[PBEsol] rock-salt magnesium selenide: volume = 20.2 Å^3/atom
[PBE] rock-salt ZrN in Fm-3m, +3.6% biaxial strain in the (001) plane, other dimensions held: average DOS within approximately ±0.2 eV of the Fermi level = 0.364 states/eV per atom, Fermi-surface average of vF = 9.376 10⁵ m/s, ħω_p (directional average) = 8.209 eV, intraband plasma frequency ωp (E ∥ ab) = 8.081 eV, Drude plasma frequency for light polarized along c = 8.459 eV, mean ρ0 × λ over crystal directions = 7.117 10⁻¹⁶ Ω m² [experiment: ZrN (Fm-3m): plasma energy 7.66 eV (film, 295 K, Drude-Lorentz fit to published optical spectra), plasma energy 8.08 eV (film, Drude-Lorentz fit to a published dielectric function)]
[PBE] CuAu-ordered GaAlN2 in P-4m2, +1% biaxial strain in the (001) plane, other dimensions held: computed band gap Eg = 2.78 eV
[GW (G₀W₀@PBE)] w-boron nitride, (10-10)-plane biaxial strain: +2%: computed band gap Eg = 6.71 eV [experiment: unstrained BN (h-BN, P63/mmc): band gap 6.1 eV]